chalcopyrite AuInTe$_2$, cell parameters taken from AgInTe$_2$ by r²SCAN -> calculated E$_{gap}$ 0.00 eV
chalcopyrite CuGaSe2 (space group I-42d), +1% biaxial strain in the (100) plane by GGA-PBEsol (remark: doubtful: the gap is so narrow that the bands may be crossed or inverted) -> calculated E$_{gap}$ 0.10 eV; vs lab value: unstrained CuGaSe2 (I-42d): band gap = 1.7 eV (experimental value quoted from Samanta)